Simulation summary

According to r²SCAN+SOC, a (0001)-oriented hexagonal Th-Cd compound ThCd3 surface (P63/mmc, hexagonal) (t_film = 7.3 Å) (remark: doubtful) has a D(E) averaged from about 0.2 eV below to about 0.2 eV above E_F of 0.728 states/eV per atom.
At the WC level, the (110) surface plane of cubic LiPd2Sb (lithium palladium antimonide) (Fm-3m, cubic) (t_film = 6.8 Å) shows a D(E) averaged from about 0.2 eV below to about 0.2 eV above E_F of 0.351 states/eV per atom.
At the PBE+D3(BJ) level, a sheet of rhombohedral tantalum disulfide (R-3m, rhombohedral) (4-layer slab) shows a D(E) averaged from about 0.2 eV below to about 0.2 eV above E_F of 0.479 states/eV per atom.
According to PBEsol, the (010) surface of Nb2WMo (Cmm2) (9.2 Å film) has a D(E) averaged from about 0.2 eV below to about 0.2 eV above E_F of 0.899 states/eV per atom.
At the r²SCAN+D3(BJ) level, a sheet of Nb2W2MoS10 (Cm) (1 layer) shows a D(E) averaged from about 0.2 eV below to about 0.2 eV above E_F of 0.331 states/eV per atom.
At the revPBE level, a (101)-oriented L10 NiPt surface (t_film = 17.4 Å) shows a D(E) averaged from about 0.2 eV below to about 0.2 eV above E_F of 1.487 states/eV per atom, a degree of spin polarisation around E_F of -59.51 % and a largest atomic spin magnetic moment of 0.825 Bohr magnetons.
According to LDA, the (010) surface plane of orthorhombic MnNiP (manganese nickel phosphide) (Pnma, orthorhombic) (t_film = 5.2 Å) has a D(E) averaged from about 0.2 eV below to about 0.2 eV above E_F of 0.911 states/eV per atom, a degree of spin polarisation around E_F of -36.28 % and a largest atomic spin magnetic moment of 2.330 Bohr magnetons.
According to PBE+SOC, the (001) surface of Cd (Fm-3m) (9.0 Å film) (remark: doubtful) has a D(E) averaged from about 0.2 eV below to about 0.2 eV above E_F of 0.379 states/eV per atom.
At the PBE level, a sheet of monoclinic TaSnS2Se2 (Pm, monoclinic) (1 layer thick) shows a D(E) averaged from about 0.2 eV below to about 0.2 eV above E_F of 0.421 states/eV per atom.
At the LDA level, a sheet of tetragonal FeTe (P4/nmm) (2 layers) shows a D(E) averaged from about 0.2 eV below to about 0.2 eV above E_F of 0.799 states/eV per atom, a degree of spin polarisation around E_F of -8.69 % and a largest atomic spin magnetic moment of 1.881 Bohr magnetons.
At the PBE level, a (001)-oriented rutile tungsten dioxide surface (P42/mnm, tetragonal) (t_film = 8.0 Å) shows a D(E) averaged from about 0.2 eV below to about 0.2 eV above E_F of 0.488 states/eV per atom.
According to PBEsol, a (010)-oriented orthorhombic CrNb2CN2 surface (Imm2, orthorhombic) (t_film = 4.3 Å) has a D(E) averaged from about 0.2 eV below to about 0.2 eV above E_F of 0.525 states/eV per atom, a degree of spin polarisation around E_F of -4.76 % and a largest atomic spin magnetic moment of 1.497 Bohr magnetons.
According to PBE+D3(BJ), a sheet of monoclinic HfTaSe4 (hafnium tantalum selenide) (P2/m, monoclinic) (2-layer slab) has a D(E) averaged from about 0.2 eV below to about 0.2 eV above E_F of 0.387 states/eV per atom.
At the r²SCAN+rVV10 level, a (100)-oriented orthorhombic Pt2GeSi surface (Pmma, orthorhombic) (t_film = 9.8 Å) shows a D(E) averaged from about 0.2 eV below to about 0.2 eV above E_F of 0.157 states/eV per atom.
According to LDA, a (100)-oriented tetragonal calcium diazenide surface (I4/mmm, tetragonal) (t_film = 3.5 Å) has a D(E) averaged from about 0.2 eV below to about 0.2 eV above E_F of 0.496 states/eV per atom.
According to PBEsol, the (11-20) surface plane of hexagonal HfMoN2 (hafnium molybdenum nitride) (P-6m2, hexagonal) (t_film = 4.4 Å) has a D(E) averaged from about 0.2 eV below to about 0.2 eV above E_F of 0.674 states/eV per atom.
According to PBE, the (100) surface of WP2 (C2/m) (3.7 Å film) (remark: doubtful) has a D(E) averaged from about 0.2 eV below to about 0.2 eV above E_F of 0.375 states/eV per atom.
At the rev-vdW-DF2 level, trigonal Au-Cu-Sn compound AuCuSn2 (P-3m1, trigonal) shows a D(E) averaged from about 0.2 eV below to about 0.2 eV above E_F of 0.339 states/eV per atom and a Fermi velocity averaged over the Fermi surface of 10.99 10⁵ m/s.
At the PBE level, the (11-20) surface of TiTaC2 (R-3m) (7.7 Å film) shows a D(E) averaged from about 0.2 eV below to about 0.2 eV above E_F of 0.342 states/eV per atom.
At the LDA level, rhombohedral Zr3CN (R-3, rhombohedral) shows a D(E) averaged from about 0.2 eV below to about 0.2 eV above E_F of 0.731 states/eV per atom.
At the PBEsol level, the (100) surface plane of orthorhombic HfPtGe2 (hafnium platinum germanide) (Pmn21, orthorhombic) (t_film = 5.8 Å) (remark: doubtful) shows a D(E) averaged from about 0.2 eV below to about 0.2 eV above E_F of 0.285 states/eV per atom.
According to PBE, rhombohedral Co-Pd compound CoPd (R-3m, rhombohedral) has a D(E) averaged from about 0.2 eV below to about 0.2 eV above E_F of 1.164 states/eV per atom, a Fermi velocity averaged over the Fermi surface of 3.390 10⁵ m/s, a degree of spin polarisation around E_F of -75.60 % and a largest atomic spin magnetic moment of 1.924 Bohr magnetons. As measured, CoPd (alloy, Fm-3m) has an ordered moment of 2 μB (for Co, neutron diffuse scattering).
At the r2SCAN level, the (100) surface of RuIrO4 (P-421m) (8.9 Å film) shows a D(E) averaged from about 0.2 eV below to about 0.2 eV above E_F of 0.752 states/eV per atom.
At the rSCAN level, the (100) surface plane of tetragonal CaBe2Ge2 (calcium beryllium germanide) (P4/nmm, tetragonal) (t_film = 3.9 Å) (remark: doubtful) shows a D(E) averaged from about 0.2 eV below to about 0.2 eV above E_F of 0.341 states/eV per atom.
At the rev-vdW-DF2 level, the (001) surface of HfTa2C3 (I4/mmm) (20.2 Å film) shows a D(E) averaged from about 0.2 eV below to about 0.2 eV above E_F of 0.330 states/eV per atom.
According to WC, the (010) surface of TiSi (Cmmm) (4.2 Å film) has a D(E) averaged from about 0.2 eV below to about 0.2 eV above E_F of 0.532 states/eV per atom.
According to r2SCAN, TiP-type HfAs has a D(E) averaged from about 0.2 eV below to about 0.2 eV above E_F of 0.271 states/eV per atom.
According to r2SCAN, the (001) surface of rock-salt YBi (Fm-3m) (15.6 Å film) has a D(E) averaged from about 0.2 eV below to about 0.2 eV above E_F of 0.090 states/eV per atom.
According to PBEsol, the (110) surface of MnFePtCo (P4mm) (8.0 Å film) has a D(E) averaged from about 0.2 eV below to about 0.2 eV above E_F of 0.913 states/eV per atom, a degree of spin polarisation around E_F of -34.62 % and a largest atomic spin magnetic moment of 3.712 Bohr magnetons.
At the PBE level, a (100) film of Ti2BC (film thickness ~9 Å, plane indexed on the ordered lattice) shows a D(E) averaged from about 0.2 eV below to about 0.2 eV above E_F of 0.368 states/eV per atom.
At the optB86b-vdW level, a (110)-oriented cubic Co-Cu-Al compound CoCuAl surface (F-43m, cubic) (t_film = 5.8 Å) shows a D(E) averaged from about 0.2 eV below to about 0.2 eV above E_F of 1.235 states/eV per atom.
According to LDA, the (11-20) surface of AlNbN2 (R-3m) (4.3 Å film) has a D(E) averaged from about 0.2 eV below to about 0.2 eV above E_F of 0.332 states/eV per atom.